We ran HSE06 hybrid DFT on Bi₂SeS₂ in R3̄m and found that its V/N is 30 Å^3/atom.

Experiment gives FeO (NaCl type, Fm-3m) a work function of 3.85 eV. When the (111) surface of FeO in C2/m is calculated with r2SCAN meta-GGA, the workfunction is 3.7 eV.

When CrOBr in Pmmn is calculated with HSE06 hybrid DFT, the calculated minimum direct energy gap is 3.02 eV.

When La2NiMnO6 (P21/c) is measured, the saturation moment per atom is 0.425 μB (B-site ordered monoclinic double perovskite, ceramic, 10 K, SQUID-VSM magnetometry). When La2NiMnO6 (double perovskite) is measured, the ordered moment is 3 μB (ceramic, for Mn, neutron diffraction). When monoclinic La₂NiMnO₆ is calculated with r2SCAN+U, the maximum local moment m_max is 2.73 μB, the saturation magnetization is 0.50 T and the ferromagnetic stabilization energy relative to the lowest competing magnetic order is 30 meV per magnetic atom.

When a (112)-oriented surface of Y₂Rh₂In in Immm is calculated with r2SCAN meta-GGA, the workfunction is 3.6 eV.

We ran HSE06 hybrid DFT on CaPd₃P₁₆F₄₈ in R3m and found that its calculated minimum direct energy gap is 1.78 eV and its calculated band gap in the presence of spin-orbit coupling is 1.36 eV.

When the Niᵢ defect in ordered ZnSe₀.₇₅S₀.₂₅ in P4̄3m is calculated with the study of a defect in DD-RSH-CAM (with r2SCAN's lattice and size correction), the deepest defect level from the nearest band edge (DD-RSH-CAM) is 1.44 eV.

We ran r2SCAN meta-GGA on Sc₄AgZn₃ in P4/mmm and found that its calculated VBM–CBM gap is 0.0 eV.

We ran an optimally tuned hybrid (PBE-based) on HfS3 in P21/m and found that its optimally tuned short-range exact-exchange fraction is 25.9 % and its spread Ω of the Wannier function used in the optimal tuning is 2.32 Å².

Measurements on GaSb (F-43m) find a band gap of 0.73 eV (zinc blende, 300 K, direct). When cubic GaSb is calculated with QSGW, the calculated VBM–CBM gap is 1.2 eV.

In the lab, FeSbTe (P21/c) shows a density of 7.97 g/cm³ (arsenopyrite type, 298 K, X-ray density). We ran r2SCAN+rVV10 on FeSbTe in P2₁/c and found that its density ρ is 8.39 g/cm^3, its E_hull (compound itself excluded from the hull) is 65 meV per atom and its cohesive energy of the solid is 3.42 eV/atom.

When NiGe(BO₃)₂ in R3̄ (face: (1 0 4)) is calculated with r2SCAN meta-GGA, the overpotential for the oxygen evolution reaction (OER) is 0.65 V, the reaction Gibbs energy ΔG of the OH-to-O step is 1.81 eV and the OH adsorption free energy is 1.88 eV.

When SnTa₂O₆ in Pnma is calculated with QSGW, the calculated VBM–CBM gap is 4.2 eV.

When Mg₁₆Ge₇Si₈CN₃₂ in Cm is calculated with r2SCANh, the V/N is 11 Å^3/atom.

When a (101̄2)-oriented surface of HoAgSeS in P3m1 is calculated with HSE06, with the vacuum from r2SCAN+rVV10 (remark: 4f levels left out), the ionization energy of the lowest-energy surface (HSE06) is 5.83 eV and the E_vac − EC (HSE06) is 3.04 eV.

We ran r2SCAN meta-GGA on ordered Cu₃Ta₀.₅Nb₀.₅Se₄ in F4̄3m and found that its bulk modulus is 38 GPa.